{"formula": "NbIr", "sg": "No. 123", "xc": "AM05", "V/N [Å³/atom]": 15, "experimental value": "volume 15.68 Å³/atom (diffraction)"}
{"formula": "ordered In0.5Ga0.5Te0.5S0.5", "sg": "No. 6", "case": "Pm configuration, 100% heteroatomic pairs", "xc": "r²SCAN+D3(BJ)", "V/N [Å³/atom]": 28}
{"formula": "Cd2Zn2SSe3", "sg": "P3m1", "xc": "PBEsol", "V/N [Å³/atom]": 24}
{"formula": "Co2NiAl2", "sg": "No. 160", "xc": "EAM (force field)", "V/N [Å³/atom]": 13}
{"formula": "Ru2NiCu5", "sg": "C2/m", "xc": "PBEsol", "V/N [Å³/atom]": 12}
{"formula": "CuNbO3", "sg": "No. 14", "case": "biaxial ε_∥ = -2%, (001) plane", "xc": "PBEsol", "V/N [Å³/atom]": 11, "experimental value": "unstrained CuNbO3 (C2/m): volume 13.54 Å³/atom (diffraction)"}
{"formula": "V2S5", "sg": "P21/m", "case": "-0.5% uniaxial strain along [010]", "xc": "rev-vdW-DF2", "V/N [Å³/atom]": 20}
{"formula": "In3AlGaP2As3", "sg": "Pm", "case": "-1.6% uniaxial strain along [001]", "xc": "HSE06", "V/N [Å³/atom]": 25}
{"formula": "In4NPAs2", "sg": "No. 156", "case": "4 GPa", "xc": "PBEsol", "V/N [Å³/atom]": 23}
{"formula": "Cs3RbK2Bi2", "sg": "P3m1", "xc": "r²SCAN", "V/N [Å³/atom]": 53}
{"formula": "WFe3Si2", "sg": "No. 123", "case": "12 GPa", "xc": "r²SCAN", "V/N [Å³/atom]": 11}
{"formula": "Ba3CaRu2O9", "sg": "No. 164", "xc": "MACE-MPA-0 (machine-learned potential)", "V/N [Å³/atom]": 15, "experimental value": "Ba3CaRu2O9 (P63/mmc): volume 14.64 Å³/atom (diffraction)"}
{"formula": "Mn2PtPdNi2", "sg": "No. 123", "case": "4 GPa", "xc": "PBEsol", "V/N [Å³/atom]": 13}
{"formula": "La2Hf2O5Se2", "sg": "No. 139", "xc": "OFR2", "V/N [Å³/atom]": 18}
{"formula": "β-ZnMoO4", "xc": "HSE06", "V/N [Å³/atom]": 11, "experimental value": "ZnMoO4 (P-1): volume 14.27 Å³/atom (diffraction)"}
{"formula": "TiPt2Al", "sg": "No. 123", "case": "biaxial ε_∥ = -3%, (001) plane", "xc": "optB88-vdW", "V/N [Å³/atom]": 15}